First-principles data

1. B1 caesium iodide: r²SCAN mean atomic volume 59.0 Å^3/atom; vs observed: CsI (Pm-3m): volume 47.62 Å³/atom (diffraction)
2. trigonal SnGa$_2$Se$_3$ in P$\bar{3}$m1, treated as non-magnetic: r2SCAN+rVV10 mean atomic volume 26.1 Å^3/atom
3. Nb2PbC in P63/mmc: r²SCAN mean atomic volume 16.7 Å^3/atom
4. Re3Cu3As4 in R-3: r²SCAN mean atomic volume 15.9 Å^3/atom
5. GeSiTe3 in C2: HSE06 mean atomic volume 36.5 Å^3/atom
6. rhombohedral Ni$_3$NaK$_2$H$_9$ in R$\bar{3}$m: r²SCAN mean atomic volume 10.3 Å^3/atom
7. alpha-quartz GeO2 in P3121: B3LYP mean atomic volume 14.6 Å^3/atom; vs observed: volume 13.54 Å³/atom (298 K, diffraction)
8. tetragonal Nb$_2$B in P4$_2$/mnm: r²SCAN mean atomic volume 15.3 Å^3/atom
9. orthorhombic La$_2$SrSe$_2$S$_2$ in I2$_1$2$_1$2$_1$: HSE06 mean atomic volume 25.7 Å^3/atom
10. trigonal Al$_3$ScSe$_6$ in P$\bar{3}$1c: r²SCAN mean atomic volume 33.1 Å^3/atom
11. rhombohedral VNa$_3$OS$_3$ in R3m: HSE06+D3 mean atomic volume 18.5 Å^3/atom; vs observed: VNa3OS3 (Cmc21): volume 21.35 Å³/atom (diffraction)
12. NiP3 in Im-3: r²SCAN mean atomic volume 14.8 Å^3/atom; vs observed: volume 14.92 Å³/atom (diffraction)
13. trigonal PbGe$_2$Te$_3$ in P3m1: r2SCAN+rVV10 mean atomic volume 29.3 Å^3/atom
14. monoclinic ReYCs$_2$N$_4$ in P2$_1$/m: r²SCAN mean atomic volume 21.4 Å^3/atom
15. orthorhombic calcium monocarbide (CaC) in Immm: r²SCAN mean atomic volume 17.4 Å^3/atom
16. hexagonal Au$_4$BaK in P6/mmm: r²SCAN mean atomic volume 28.1 Å^3/atom